Calculated properties

PBEsol run on Ag5CuSn2 (Pmm2), (001) in-plane biaxial strain of -3% finished: mean density of states in a window of roughly ±0.2 eV centred on E_F = 0.275 states/eV per atom, mean in-plane stress σ_∥ (positive = tensile) = -3.530 GPa
PBE run on Ti6IrAg (Pm-3) finished: mean density of states in a window of roughly ±0.2 eV centred on E_F = 1.303 states/eV per atom
r2SCAN run on TiSTe, sheet finished: mean density of states in a window of roughly ±0.2 eV centred on E_F = 0.283 states/eV per atom
r²SCAN+rVV10 run on SnSeTe (P3m1), on the lattice of PtSeTe finished: mean density of states in a window of roughly ±0.2 eV centred on E_F = 0.363 states/eV per atom, average electron speed at the Fermi level = 9.209 10⁵ m/s
r2SCAN run on beta-LiAl (Fd-3m) finished: mean density of states in a window of roughly ±0.2 eV centred on E_F = 0.121 states/eV per atom
PBE+D3(BJ) run on Ta2PdS6 (C2/m) finished: mean density of states in a window of roughly ±0.2 eV centred on E_F = 0.137 states/eV per atom
PBEsol run on Fe3Se4 (C2/m), (010) plane strained biaxially by +1.6%, remaining dimensions unchanged finished: mean density of states in a window of roughly ±0.2 eV centred on E_F = 0.879 states/eV per atom, spin polarisation of the electronic states near the Fermi level = -38.44 %, maximum site-projected spin moment = 1.706 Bohr magnetons [observed: unstrained Fe3Se4 (monoclinic Cr3S4 type, C2/m): ordered moment 2.89 μB (powder, for Fe, 4.2 K, neutron diffraction)]
PW91 run on orthorhombic SrCuO2 finished: mean density of states in a window of roughly ±0.2 eV centred on E_F = 0.170 states/eV per atom
PBEsol run on Ni4Cd3Ge3 (P2/m), at 20 GPa finished: mean density of states in a window of roughly ±0.2 eV centred on E_F = 0.308 states/eV per atom
PBEsol run on ordered Hf0.5Ti0.5B2 (P6/mmm), ε = +3.6% along [0001], all other strain components zero finished: mean density of states in a window of roughly ±0.2 eV centred on E_F = 0.118 states/eV per atom, strain energy = 15.96 meV atom⁻¹, axial stress under uniaxial loading (tensile positive) = 15.38 GPa
revTPSS run on MnFe2 (P-3m1), (10-10) in-plane biaxial strain of -0.75% finished: mean density of states in a window of roughly ±0.2 eV centred on E_F = 1.045 states/eV per atom, average electron speed at the Fermi level = 3.140 10⁵ m/s, spin polarisation of the electronic states near the Fermi level = 51.46 %, maximum site-projected spin moment = 2.080 Bohr magnetons
rVV10 run on NbPtSe4 (P2/m) finished: mean density of states in a window of roughly ±0.2 eV centred on E_F = 0.623 states/eV per atom
revPBE run on Au (Fm-3m) finished: mean density of states in a window of roughly ±0.2 eV centred on E_F = 0.281 states/eV per atom, average electron speed at the Fermi level = 13.52 10⁵ m/s
WC run on NbNi4Sn (F-43m), on the lattice of ZrNi4Sn (remark: doubtful: the smearing may have much effect on the result) finished: mean density of states in a window of roughly ±0.2 eV centred on E_F = 1.072 states/eV per atom, maximum site-projected spin moment = 0.000 Bohr magnetons
PBEsol run on ZnCo3C (Pm-3m), lattice fixed to that of MgCo3C finished: mean density of states in a window of roughly ±0.2 eV centred on E_F = 0.846 states/eV per atom, spin polarisation of the electronic states near the Fermi level = -58.50 %, maximum site-projected spin moment = 0.387 Bohr magnetons
PBE run on TaSiCSn (Pmm2), at 10 GPa finished: mean density of states in a window of roughly ±0.2 eV centred on E_F = 0.486 states/eV per atom